First-principles data

[WC] tetragonal MnIr in P4/mmm, +2.4% shear strain between [110] and [001]: density of electronic states g(E) within roughly 0.4 eV on either side of the Fermi level = 0.974 states/eV per atom, maximum spin magnetic moment on a single atom = 1.956 μB
[MACE-MPA-0 (machine-learned potential)] Ge2Nb2O7 in C2/m (remark: without LO-TO splitting): highest-frequency Γ mode without LO–TO splitting = 714 cm^-1
[MACE-MPA-0 (machine-learned potential)] monoclinic Al₂Ga₄AsSb₅ in C2, +1% biaxial strain in the (001) plane: volume = 29.0 A^3/atom
[SevenNet-l3i5 (machine-learned potential)] tetragonal NiIrSi in P4/nmm: heat of formation = -0.59 eV per atom
[DFT-HSE06] orthorhombic Bi₂Na₂O₂SSe in Cmm2, Cmm2 order: calculated E_g = 1.82 eV
[HSE06@PBE] orthorhombic KCNS, +2% uniaxial strain along [100]: calculated E_g = 5.18 eV
[SevenNet-l3i5+D3(BJ) (machine-learned potential)] tetragonal NiSr₂H₄ in I4/mmm: bulk elastic modulus = 33 GPa
[DFT-HSE06] monoclinic AlIn₄N₃As₂ in Cm, +2% uniaxial strain along [010], other dimensions held: calculated E_g = 0.00 eV
[TASK] monoclinic Fe₂P₂O₇ in C2/m, +1% uniaxial strain along [010], other dimensions held: magnetization M = 0.73 μ_B/atom
[DFT-r2SCAN] monoclinic Cu₄Ag₃Ru in P2/m: density of electronic states g(E) within roughly 0.2 eV on either side of the Fermi level = 0.396 states/eV per atom
[DFT-r2SCAN] Ta2GaC MAX phase in P63/mmc, -1% biaxial strain in the (0001) plane: density of electronic states g(E) within roughly 0.2 eV on either side of the Fermi level = 0.339 states/eV per atom, strain energy = 2.437 meV atom⁻¹, mean biaxial stress (tension positive) = -3.247 GPa
[SOGGA11] orthorhombic Ni₂AgCr in F222: density of electronic states g(E) within roughly 0.4 eV on either side of the Fermi level = 1.069 states/eV per atom, maximum spin magnetic moment on a single atom = 2.524 μB
[DFT-r2SCAN] monoclinic Si₃CO₈ in C2: heat of formation = -2.44 eV per atom
[GW (G₀W₀@PBE)] cubic CsH in Pm3̄m, +3% biaxial strain in the (111) plane: calculated lowest direct bandgap = 4.392 eV [measured: CsH (Fm-3m): band gap = 4.4 eV (at zero pressure)]
[DFT-r2SCAN] trigonal MnAs₂O₆ in P3̄1m, spins up-up-down: calculated E_g = 1.64 eV
[DFT-r2SCAN] VCrC in P-31m, on the lattice of VCrN: density of electronic states g(E) within roughly 0.4 eV on either side of the Fermi level = 0.655 states/eV per atom
[MACE-MPA-0 (machine-learned potential)] tetragonal Zn₃Au₄Mn in I4/mmm (remark: without LO-TO splitting): highest-frequency Γ mode without LO–TO splitting = 169 cm^-1
[DFT-HSE06] Sr3WO6 in C2/m: calculated E_g = 4.44 eV
[B3PW91] trigonal Y₄SnS₇ in P3̄m1: calculated lowest direct bandgap = 2.575 eV
[DFT-PBEsol] monoclinic Mo₂CoSi₂ in C2/m: volume = 13.0 A^3/atom
[DFT-PBEsol] orthorhombic CuPtRuTi in Pmmm, at 6 GPa: density of electronic states g(E) within roughly 0.2 eV on either side of the Fermi level = 0.918 states/eV per atom, Fermi-surface average of v_F = 2.667 10⁵ m/s
[DFT-r2SCAN] tetragonal zircon VBiO₄ in I4₁/amd, +0.8% biaxial strain in the (100) plane (remark: doubtful): CBM effective mass = 1.30 m0
[DFT (LDA)] Ta2TiSi3C6 in P3m1 (remark: doubtful: the average over energy may be far from the value at the Fermi level itself, and can even change the other way): density of electronic states g(E) within roughly 0.4 eV on either side of the Fermi level = 0.317 states/eV per atom
[vdW-DF-C09] tetragonal ZrHf₃O₈ in P4̄m2, -3% biaxial strain in the (001) plane: CBM effective mass = 1.12 m0
[DFT (LDA)] trigonal SnSb₂O₆ in P3̄1m: CBM effective mass = 0.36 m0
[DFT (LDA)] orthorhombic Cd₃Al₃Rh₄Ir₂ in Pmmm: calculated E_g = 0.00 eV
[DFT-r2SCAN] monoclinic VNbTi₂O₈ in P2/m, +1.5% biaxial strain in the (001) plane: magnetization M = 0.17 μ_B/atom
[r²SCAN+SOC] CuAu-type PtNi, +2.4% biaxial strain in the (100) plane: density of electronic states g(E) within roughly 0.2 eV on either side of the Fermi level = 1.067 states/eV per atom, maximum spin magnetic moment on a single atom = 0.899 μB, magnitude of the largest atomic orbital magnetic moment = 0.067 μB [measured: unstrained Ni0.5Pt0.5 (alloy, Fm-3m): ordered moment = 0.28 μB (for Ni, magnetic diffuse neutron scattering)]
[r²SCAN+SOC] monoclinic MnS₆F₂ in C2/m: maximum spin magnetic moment on a single atom = 4.557 μB, magnitude of the largest atomic orbital magnetic moment = 0.000 μB
[DFT-HSE06] rhombohedral VCr₂CdO₆ in R3, +2% uniaxial strain along [11-20]: calculated E_g = 2.33 eV
[HSE06+D3(BJ)] monoclinic C₁₅H₇Cl₂N₄O₂ in P2₁/c, at 2 GPa (remark: doubtful: the cell isn't fully relaxed): CBM effective mass = 0.97 m0
[DFT-PBEsol] orthorhombic Al₃N₂Sb in Immm (remark: without LO-TO splitting): highest-frequency Γ mode without LO–TO splitting = 653 cm^-1